DFT results

formula  symmetry  functional  calculated band gap by DD-RSH-CAM [eV]  measured
MgHfO3  R3c  DD-RSH-CAM  8.38  -
Ag₂HgGeS₄  Pc  DD-RSH-CAM  1.95  -
SbB₃O₆  C2  DD-RSH-CAM  7.02  -
HgSnF₆ (mercury tin fluoride)  R3̄  DD-RSH-CAM  7.98  -
β-Mg₂Si  -  DD-RSH-CAM  0.54  band gap = 0.77 eV (antifluorite, 0 K)
CaSnF6  R-3  DD-RSH-CAM  12.72  -
K₄Hf₅O₁₂ (potassium hafnium oxide)  P3̄m1  DD-RSH-CAM  6.08  -
Ga₂AlN₃ (gallium aluminum nitride)  Cmc2₁  DD-RSH-CAM  4.59  Ga2AlN3 (alloy, P63mc): band gap = 4.09 eV (film, photoluminescence peak)
BeB₂C₂  Pmmn  DD-RSH-CAM  1.27  -
Sr3Al3N5  P-1  DD-RSH-CAM  3.97  -
CaMgSi₂O₆ diopside  -  DD-RSH-CAM  9.26  -
HgBeS₂ (mercury beryllium sulfide)  I4̄2d  DD-RSH-CAM  2.99  -